First-principles data

In the lab, In6Au4K (P-6m2) shows a volume of 22.70 Å³/atom (293 K, diffraction). At the LDA level, In6Au4K (space group No. 187) shows a volume of 22 Å³ per atom.
According to PBE+D3(BJ), Ga4TeSe3 (space group P3m1) (-2.25% uniaxial strain along [1-100]) has a volume of 26 Å³ per atom.
At the r2SCAN level, GeSi3O8 (space group Immm) shows a volume of 8 Å³ per atom.
At the r2SCAN level, MgSnCd2S4 (space group C2/m) (at 12 GPa) shows a volume of 18 Å³ per atom.
At the SevenNet-0 (machine-learned potential) level, PbSi3Ge4 (space group P3m1) (remark: doubtful: it relaxed to a cell whose proportions differ from the given one's by over 8%) shows a volume of 24 Å³ per atom.
In the lab, unstrained SnSe2 (P-3m1) shows a volume of 25.73 Å³/atom (diffraction). At the PET-OMAD-S+D3(BJ) (machine-learned potential) level, 1T-SnSe2 (+1.2% biaxial strain in the (0001) plane) (remark: doubtful: it relaxed to a cell whose proportions differ from the given one's by over 8%) shows a volume of 23 Å³ per atom.
According to PBEsol, GaIn2N3 (space group No. 44) has a volume of 14 Å³ per atom.
According to LDA, SnGeSe2 (space group No. 31) (-0.75% biaxial strain in the (010) plane) has a volume of 23 Å³ per atom.
Experimentally, Sn (I41/amd) has a volume of 27.06 Å³/atom (298 K, diffraction). At the LAK level, Sn (space group No. 194) shows a volume of 38 Å³ per atom.
At the PBE level, τ-boride Co21Nb2B6 shows a volume of 10 Å³ per atom.
As measured, unstrained MoN (P63mc) has a volume of 10.01 Å³/atom (diffraction). At the PBE level, WC-type MoN (space group P-6m2) (+3% biaxial strain in the (0001) plane) shows a volume of 11 Å³ per atom.
According to PBEsol, Mn2HgSeTe2 (space group No. 156) (remark: not the ground state) has a volume of 30 Å³ per atom.